First-principles data

According to HSE06, La2TiNbGe2 [P-4m2] (+1% biaxial strain in the (001) plane) has an atomic volume of 24.2 Å^3/atom.

According to HSE03+SOC, monoclinic Al2CuIr2Pt [C2] has an atomic volume of 13.8 Å^3/atom.

According to PBEsol, hcp Hf [P63/mmc] (+1% biaxial strain in the (10-10) plane) has an atomic volume of 21.9 Å^3/atom. As measured, unstrained Hf (P63/mmc) has a volume of 22.35 Å³/atom (diffraction).

At the PET-OMAD-S (machine-learned potential) level, Ca2SeH2 [I4/mmm] shows an atomic volume of 16.1 Å^3/atom.

According to r2SCAN, stannite Ag2S4SnZn has an atomic volume of 22.9 Å^3/atom.

According to rVV10, TiSTe [P3m1] has an atomic volume of 24.4 Å^3/atom.

According to r2SCAN, rhombohedral Ag5In [R32] has an atomic volume of 18.0 Å^3/atom.

According to LDA, cubic NSnV3 [Pm-3m] has an atomic volume of 12.3 Å^3/atom.